Formula  Space group  lab value  Theory  V/N [A^3/atom]
Li5Mg5Ga2  C2/m  -  r²SCAN  18.7
BeB2O4  I-4  -  r²SCAN  6.9
orthorhombic Ti8O5N3F8  Pmmm  -  r²SCAN  10.7
Sr4Al2Ir2SbAsO6  P4mm  -  r²SCAN  15.6
rhombohedral Ba4O3  R-3m  -  r2SCAN+rVV10  25.8
trigonal Ti2ScN2  P-3m1  -  r2SCAN+D4  12.0
tetragonal Hf2O  P42/mnm  -  r²SCAN  15.4
monoclinic yttrium orthoniobate (YNbO4)  P2/c  YNbO4 (C2/c): volume = 12.36 Å³/atom (diffraction)  r2SCAN+rVV10  12.1
HfMo6S8  R-3  -  r²SCAN  17.4
monoclinic Mo2BaNa2O8  C2/c  -  r²SCAN  15.4
trigonal CdYSbTe  P3m1  -  HSE06  32.6
trigonal Al5GaAg3  P3m1  -  r²SCAN  16.5
monoclinic Rh3CrO6  Pc  -  r²SCAN  10.4
Mg6Zn3Ga  P63mc  -  revTPSS  19.1
orthorhombic barium nickel trioxide (BaNiO3)  Pnma  BaNiO3 (P63mc): volume = 13.20 Å³/atom (diffraction)  HSE06  13.3
monoclinic Ta2ZrMg5N8  Cm  -  r²SCAN  13.3
schiavinatoite (NbBO4)  -  volume = 8.81 Å³/atom (diffraction)  HSE06  8.8
orthorhombic Rh2NiY3  Cmcm  -  r²SCAN  20.8
orthorhombic tantalum disilicide (TaSi2)  Fddd  TaSi2 (P6422): volume = 14.47 Å³/atom (diffraction)  r²SCAN  14.6
triclinic NbTaLa2O2N4  P1  -  r²SCAN  13.4
LiAl2NbN4  P21  -  r²SCAN  11.3
tetragonal ReMoTa4N4  P4/mmm  -  r²SCAN  11.6
tetragonal Zr3LiC2ON  P4/mmm  -  r²SCAN  12.0
BiWO2  P2/c  -  r²SCAN  16.0